DFT results

Compound	Space group	System	Theory	Remark	Result	measured
Pb$_{2}$SnCa	P4/mmm, #123	Sr$_{Ca}$ center, x_Sr = 25%	DFT-r2SCAN	-	a-axis lattice constant 4.891 angstrom; lattice constant c 4.885 angstrom; mean dopant-site bond length (CN = 12) 3.502 angstrom; relative change in volume per atom 1.310 %	-
antimony selenide (Sb$_{2}$Se$_{3}$)	-	neutral V$_{Se}$ center (site 2 of 3) in a sheet, Se-rich case, periodic cell with 30 atoms	SevenNet-0 (machine-learned potential)	-	E$_{form}$ 0.9 eV	-
lead bromide (PbBr$_{2}$)	P6$_{3}$mc, #186	-	rVV10	-	conduction-band effective mass 0.40 m_0	-
Cu$_{2}$Co	I4/mmm, #139	-	RPBE	-	net spin moment 0.5 μB/atom	-
SnSiGe$_{2}$	Cm, #8	-	GFN1-xTB (tight binding)	-	cell volume per atom 25 A^3/atom	-
ZrWC2	P-6m2	(11-20) surface, 9.1 Å film	DFT-PBEsol	-	E$_{vac}$ − E$_{F}$ 3.4 eV	-
S	P3121	Sb substituting for S, 1 in 27	DFT-r2SCAN	-	net μ$_{spin}$ per cell 1 μ_B; max. atomic spin moment m$_{s}$ 0.338 μ_B	-
Ga$_{3}$Sb$_{2}$As	Cm, #8	-	DFT-r2SCAN	-	cell volume per atom 27 A^3/atom	-
yttrium nitride (YN)	Fm$\bar{3}$m, #225	(001)-oriented surface, 12.1 Å thick	DFT-PBEsol	-	CBM depth below vacuum 3.2 eV	-
lanthanum aluminate (LaAlO$_{3}$)	I4/mcm, #140	-	DFT-PBE	-	a-axis lattice constant 5.387 angstrom; lattice constant c 7.672 angstrom; volumetric mass density 6.381 g cm⁻³; mean distance to the closest neighbouring atom 2.042 angstrom; average nearest-neighbor distance around La (CN = 12) 2.704 angstrom	LaAlO3 (perovskite, R-3c): density = 6.532 g/cm³ (from unit-cell volume)
Ca3Hg3As2P	P-62m	-	PET-OMAD-S (machine-learned potential)	-	maximum zone-centre vibrational frequency of the computational cell 252.4 1/cm	-
BiIn$_{2}$Ag$_{3}$O$_{6}$	C2/m, #12	-	DFT-HSE06	-	calculated width of the largest electronic gap close to E$_{F}$ 2.986 eV; calculated energy separation between the highest filled and lowest empty states 2.986 eV	-
Cu$_{2}$SrSb$_{2}$ (100)	P4/nmm, #129	11.5 Å thick	DFT-PBE	-	N(E) within ~0.2 eV of E$_{F}$ 0.315 states/eV per atom	-
GeSi$_{2}$	I$\bar{4}$m2, #119	neutral V$_{Si}$ center (next to 4 Ge), simulation box of 30 atoms	GFN1-xTB (tight binding)	-	calculated width of the largest electronic gap close to E$_{F}$ 0.323 eV; calculated energy separation between the highest filled and lowest empty states 0.000 eV	-
WSeTe	P$\bar{3}$m1, #164	free-standing 2D crystal, 1 layer thick	LDA (VWN)	-	calculated bandgap energy 1.4 eV	-
InAl3P2Sb2	Pmm2	-	DFT (LDA)	-	formation energy from the elements -0.3 eV per atom	-
wurtzite indium antimonide	P6$_{3}$mc, #186	-	MACE-MPA-0 (machine-learned potential)	-	cell volume per atom 36 A^3/atom	InSb (F-43m): volume = 34.12 Å³/atom (diffraction)
Na2HgSI	P4/mmm	-	DFT-PBE	-	formation energy from the elements -0.8 eV per atom	-
TiZrSeS$_{3}$	Amm2, #38	-	MACE-MPA-0 (machine-learned potential)	-	maximum zone-centre vibrational frequency of the computational cell 346.6 1/cm	-
GaAlAsSb	R3m	neutral Sb vacancy, 28-atom cell, from the pure elements	DFT-PBE	doubtful: it includes the strain energy of another functional's geometry	E$_{form}$ 1.8 eV	-
ZrSeS2	-	sheet	DFT-PBEsol	doubtful	ionization energy 5.6 eV	-
NiAs-type chromium antimonide (10$\bar{1}$0)	-	10.4 Å thick	DFT (LDA)	doubtful: it includes the strain energy of another functional's geometry	surface energy σ 1.3 J m-2	-
InGa3N4	P3m1	-	DFT-HSE06	-	calculated width of the largest electronic gap close to E$_{F}$ 1.886 eV; calculated energy separation between the highest filled and lowest empty states 1.886 eV	InGa3N4 (alloy, P63mc): band gap = 2.55 eV (film, 105 nm, 295 K, optical transmission)
Sb3GaSe4Te2	Cm	sheet, 2 layers	r²SCAN+D3(BJ)	doubtful	CBM depth below vacuum 4.6 eV	-